Task: estimate the r2SCAN+SOC result for Zn3Pt2Sr (No. 191) (sheared by +2.25% between the [11-20] and [1-100] axes).
Answer: electronic DOS in a window of about ±0.2 eV centered on the Fermi energy 0.339 states/eV per atom, strain energy 1.215 meV atom⁻¹ and shear component of the stress tensor 0.929 GPa

Q: What does DFT (r2SCAN) give for Ga2PtSrSi (No. 107)?
A: The mass per unit volume is 7.556 g/cm^3, the mean distance to the closest neighbouring atom is 2.611 angstrom, the length of lattice vector a is 4.324 angstrom, the length of lattice vector c is 10.58 angstrom and the average distance from the Ga site to its 8 nearest neighbors is 2.833 angstrom.

Task: estimate the DFT (r2SCAN) result for CdMgSeS (No. 25) (ε_biax = -0.75% in the (001) plane) (remark: without LO-TO splitting).
Answer: maximum zone-center phonon frequency (no LO-TO splitting) 278 cm^-1

Q: What does DFT (r2SCAN) give for Ba3CoN2O (P4/mmm) (remark: without LO-TO splitting)?
A: The maximum zone-center phonon frequency (no LO-TO splitting) is 719 cm^-1.

Q: What does hybrid DFT (HSE06) give for Zn5CdTe6 (P31m)?
A: The calculated band gap is 2.1 eV.

Task: estimate the MS0 result for Zr2CO (No. 166).
Answer: electronic DOS in a window of about ±0.2 eV centered on the Fermi energy 0.273 states/eV per atom and mean Fermi velocity ⟨vF⟩ 6.722 10⁵ m/s

Q: What does r2SCAN+rVV10 give for iron monosilicide (FeSi) (No. 191)?
A: The electronic DOS in a window of about ±0.2 eV centered on the Fermi energy is 0.522 states/eV per atom and the maximum local spin moment is 1.543 Bohr magnetons.

Q: What does BLYP give for SnK4GeSe2Te2 (No. 6)?
A: The calculated band gap is 1.0 eV.

Q: What does DFT (r2SCAN) give for Sc2CoNi5B4 (Cmmm)?
A: The mean interatomic distance between nickel and its 4 nearest neighbouring atoms is 2.074 angstrom.

Task: estimate the DFT (LDA) result for Nb2N (R-3m).
Answer: electronic DOS in a window of about ±0.2 eV centered on the Fermi energy 0.662 states/eV per atom and mean Fermi velocity ⟨vF⟩ 4.421 10⁵ m/s

Task: estimate the DFT (r2SCAN) result for Al2Cu2Se3S (No. 5).
Answer: mean atomic volume 21 Å³ per atom

Task: estimate the AM05 result for InYGe2O7 (No. 5).
Answer: average electron effective mass 0.35 m0

Q: What does hybrid DFT (HSE06) give for InB3N4 (No. 8)?
A: The ΔEf is -0.6 eV per atom.

Task: estimate the DFT (r2SCAN) result for Al6PAs2Sb3 (No. 156) (ε_biax = +1.5% in the (0001) plane).
Answer: frequency of the lowest Γ-point optical mode (negative values denote imaginary frequencies) 37.70 cm^-1, lattice thermal conductivity (κxx + κyy + κzz)/3 at 300 K 26.37 W/mK, κph(300 K) perpendicular to the c axis 32.21 W/mK and isotropic average of the lattice thermal conductivity tensor at 300 K in the absence of isotopic disorder 26.78 W/mK

Task: estimate the hybrid DFT (HSE06) result for ZrPd2O6 (P-31m) (-0.5% uniaxial strain along [1-100]).
Answer: calculated minimum direct band gap 2.763 eV

Task: estimate the optB88-vdW result for Ge5C (I-4m2).
Answer: electronic DOS in a window of about ±0.2 eV centered on the Fermi energy 0.136 states/eV per atom

Q: What does evGW0@PBEsol give for orthorhombic LaScO3 (Pnma) (+1.6% biaxial strain in the (001) plane)?
A: The calculated band gap is 7.0 eV.
In experiments on unstrained LaScO3 (Pnma), the band gap is 6.0 eV (onset of optical conductivity).

Q: What does r2SCAN+SOC give for ZnWTi2 (No. 225)?
A: The mean atomic volume is 16 Å³ per atom.

Task: estimate the DFT (PBEsol) result for W2MoPd (P4/mmm).
Answer: ΔEf 0.2 eV per atom

Task: estimate the DFT (PBEsol) result for CuAg2Mo (No. 139) (with the lattice vectors of MoRh2Cu).
Answer: electronic DOS in a window of about ±0.2 eV centered on the Fermi energy 0.874 states/eV per atom, mean Fermi velocity ⟨vF⟩ 2.466 10⁵ m/s, Drude ħω_p (rms average over x, y and z) 3.504 eV, ωp (basal plane) 3.591 eV, intraband plasma energy for polarisation parallel to the c axis 3.322 eV and product of resistivity and electron mean free path, averaged over directions 12.25 10⁻¹⁶ Ω m²

Task: estimate the DFT (PBEsol) result for Mg3CuZn2 (P4/mmm).
Answer: c-axis resistivity–mean free path product 8.790 10⁻¹⁶ Ω m²

Q: What does DFT (PBEsol) give for MgPt2Ga (I4/mmm)?
A: The ΔEf is -0.8 eV per atom.

Task: estimate the DFT (r2SCAN) result for Co2Mo (No. 63) (under 20 GPa pressure).
Answer: mean atomic volume 11 Å³ per atom

Q: What does r2SCAN+rVV10 give for anhydrous calcium sulfate (CaSO4) (No. 31)?
A: The calculated minimum direct band gap is 7.078 eV.